First-principles data

[r2SCAN meta-GGA] cubic CaSiO3 perovskite, Re_Ca, 1 in 7 (remark: doubtful: two programs disagree under PBEsol): largest spin moment on one atom = 4.385 μB
[PET-MAD-S 1.6 (machine-learned potential)] (001)-oriented tetragonal CdTe surface (space group P42/mnm, tetragonal), 11.5 Å film: surface energy = 0.29 J/m2
[DFT (PBEsol)] orthorhombic Sc5AsSe4 (space group Immm, orthorhombic), neutral V_Sc (site 2 of 3), 30-atom cell: density of states within about 0.4 eV of the Fermi level = 0.477 states/eV per atom
[PET-OMat-S+D3(BJ) (machine-learned potential)] monoclinic ordered HfS0.5Se1.5 (space group P2/m, monoclinic) (remark: without LO-TO splitting): highest zone-center phonon = 293 cm-1
[HSE06 hybrid DFT] ZnO2 (space group Pa-3), Mg substituting for Zn, 12.5% Mg: theoretical widest gap near the Fermi level = 4.661 eV, theoretical gap between filled and empty levels = 4.661 eV [experiment: ZnO2 (Pa-3): band gap 4.6 eV (nanostructure, optical absorption)]
[HSE06 hybrid DFT] Nb5GaSn2 (space group C2/c), (100) surface, 10.6 Å film: theoretical band gap = 0.00 eV [experiment: bulk Nb5GaSn2 (I4/mcm): band gap 0 eV (a metal, no gap)]
[mTASK] (100)-oriented monoclinic Ta2W3Si10 surface (space group C2/m, monoclinic), 12.5 Å film: density of states within about 0.2 eV of the Fermi level = 0.315 states/eV per atom
[r2SCAN meta-GGA] (110)-oriented Heusler ZrPd2In surface, 4.6 Å film: work function = 4.11 eV
[HSE06 hybrid DFT] (001)-oriented cubic NbSi surface (space group P213, cubic), 5.0 Å film: density of states within about 0.2 eV of the Fermi level = 0.472 states/eV per atom
[DFT (PBEsol)] tetragonal Pb7SeTe6 (space group I4/mmm, tetragonal), neutral Pb_Te (site 2 of 3), 28-atom cell: theoretical gap between filled and empty levels = 0.000 eV
[DFT (PBEsol)] Fr2RbNbTe4 (space group I-42m), (100) surface, 18.4 Å film (remark: doubtful: the cells may differ in a second way, such as a distortion that only some of them made, so their differences needn't come from the stated change): ionization potential = 4.84 eV
[r2SCAN meta-GGA] Li2SnGeS4 (space group Cm), neutral S vacancy (site 1 of 3), 32-atom cell, from the pure elements: formation energy = 2.10 eV
[SCAN+rVV10] K2PdS2 (space group Immm), (100) surface, 7.2 Å film: theoretical band gap = 0.73 eV
[PET-MAD-S 1.6 (machine-learned potential)] rhombohedral Mg2In3 (space group R-3m, rhombohedral): bulk modulus = 41 GPa
[DFT (PBEsol)] (10-11)-oriented rhombohedral Rh4Co surface (space group R-3m, rhombohedral), 4.6 Å film: magnetic moment = 0.50 μB/atom
[HSE03] Mg3IrAu2 (space group P4/mmm), (110) surface, 6.6 Å film: work function = 4.20 eV
[PET-MAD-S 1.6 (machine-learned potential)] (001)-oriented tetragonal VSn surface (space group I4/mmm, tetragonal), 14.8 Å film: surface energy = 0.60 J/m2
[HLE16] zinc blende AlSb, Li_Al, 1 in 27 (remark: doubtful): net spin moment of the cell = 1.994 μB
[r2SCAN meta-GGA] kesterite-type Cu2ZnGeS4, Hf_Cu (site 1 of 2), 1 in 10: lattice constant a = 5.349 Å, lattice constant c = 10.76 Å, mean distance from the doped site to its 4 nearest neighbours = 2.405 Å, change in volume per atom = 3.883 %
[DFT (PBEsol)] PdSeO3 (space group C2/m) (remark: doubtful: it includes the strain energy of another functional's geometry): formation energy = -0.62 eV/atom
[HISS] cubic Y2PdGa (space group Fm-3m, cubic), neutral Pd_Y, 32-atom cell: density of states within about 0.4 eV of the Fermi level = 0.476 states/eV per atom
[r²SCAN+D3(BJ)-ATM] hexagonal ScZrIn (space group P63/mmc, hexagonal): theoretical band gap = 0.00 eV
[DFT (PBEsol)] (11-20)-oriented rhombohedral Mn2AuC surface (space group R-3m, rhombohedral), 7.2 Å film: work function = 4.45 eV
[DFT (PBEsol)] Ti4GaAlN2 (space group P-6m2), (11-20) surface, 7.4 Å film: work function = 3.36 eV
[HSE06 hybrid DFT] (11-20)-oriented hexagonal Ag2PdSn surface (space group P-6m2, hexagonal), 4.5 Å film: work function = 4.38 eV
[vdW-DF3-opt1] (100)-oriented tetragonal YCo2BGe surface (space group I4mm, tetragonal), 5.6 Å film (remark: doubtful: it includes the strain energy of another functional's geometry): surface energy = 2.31 J/m2
[WC] cubic AlP, vanadium-on-Al substitution, 1 in 27: net spin moment of the cell = 2 μB, largest spin moment on one atom = 1.700 μB
[BLYP] MoPd2 (space group R-3m), (0001) surface, 20.2 Å film: work function = 3.91 eV
[HSE06 hybrid DFT] cubic DyCu4In (space group F-43m, cubic), Lu_Dy, 1 in 4 (remark: doubtful: the cells may be in different spin or electronic states, so their differences needn't come from the stated change): density of states within about 0.4 eV of the Fermi level = 0.160 states/eV per atom, spin polarisation near the Fermi level = -4.75 %, net spin moment of the cell = 15.05 μB, largest spin moment on one atom = 5.038 μB
[r2SCAN meta-GGA] orthorhombic PbZrO3 (space group Imma, orthorhombic), Nb_Zr, 1 in 6: substitution energy = 3.02 eV
[rVV10] orthorhombic CuSiO3 (space group Pmma, orthorhombic), Ti_Cu, 1 in 6 (remark: not the ground state): theoretical widest gap near the Fermi level = 0.392 eV, theoretical gap between filled and empty levels = 0.000 eV [experiment: undoped CuSiO3 (dehydrated dioptase, R-3): band gap 3.52 eV (powder, 300 K, UV-VIS reflectance)]
[HSE06 hybrid DFT] Sc2SiSe (space group Cmcm) (remark: doubtful: it includes the strain energy of another functional's geometry): formation energy = -1.37 eV/atom